{"compound": "V6CuAg3", "space_group": "Amm2", "method": "DFT-r2SCAN", "density [g/cm³]": 8.051, "mean distance to the nearest neighbour [Å]": 2.596, "lattice constant a [Å]": 4.300, "lattice constant b [Å]": 4.302, "lattice constant c [Å]": 15.45, "mean distance from Ag to its 13 nearest neighbours [Å]": 2.860}
{"compound": "KSnFI₂", "space_group": "#11", "system": "(001)-plane biaxial strain: +3%", "method": "DFT (LDA)", "volume [Å³ per atom]": 30.1}
{"compound": "HgIn₂PbCl₄", "space_group": "#12", "method": "DFT (LDA)", "calculated smallest direct gap [eV]": 1.073}
{"compound": "Hg₂MgSeTe₂", "space_group": "#8", "method": "PET-OMat-S (machine-learned potential)", "bulk modulus [GPa]": 36}
{"compound": "LaAgSi", "space_group": "#109", "system": "(001)-plane biaxial strain: +1.2%", "method": "DFT-HSE06", "volume [Å³ per atom]": 24.2}
{"compound": "HgNi", "space_group": "#221", "method": "TPSS", "calculated band gap [eV]": 0.00}
{"compound": "Ca₃GaO", "space_group": "#221", "method": "DFT-HSE06", "density of states within about 0.2 eV of the Fermi level [states/eV per atom]": 0.375}
{"compound": "Cu₂CdSiS₄", "space_group": "#31", "system": "P = 10 GPa", "method": "DFT-PBEsol", "static dielectric constant": 10.0}
{"compound": "rock salt ZrC", "space_group": "#225", "lab value": "a = 4.693 Å, density = 6.7 g/cm³ (fcc)", "method": "DFT-r2SCAN", "lattice constant a [Å]": 4.711, "density [g/cm³]": 6.556, "mean distance to the nearest neighbour [Å]": 2.356, "mean distance from C to its 6 nearest neighbours [Å]": 2.356}
{"compound": "CsKWO₂F₄", "space_group": "#8", "system": "(001)-plane biaxial strain: +3%", "method": "DFT-PBEsol", "calculated smallest direct gap [eV]": 3.054}
{"compound": "LiMgPdSn-type CrFeCoGa", "lab value": "a = 5.79 Å (polycrystal, 295 K, X-ray diffraction)", "method": "DFT-r2SCAN", "remark": "doubtful: the cells may be in different spin or electronic states, so their differences needn't come from the stated change", "density [g/cm³]": 7.775, "mean distance to the nearest neighbour [Å]": 2.541, "lattice constant a [Å]": 5.868, "mean distance from the Ga site to its 8 nearest neighbours [Å]": 2.541}
{"compound": "Ba₂SeH₂", "space_group": "#164", "system": "P = 8 GPa", "method": "DFT (LDA)", "volume [Å³ per atom]": 21.9}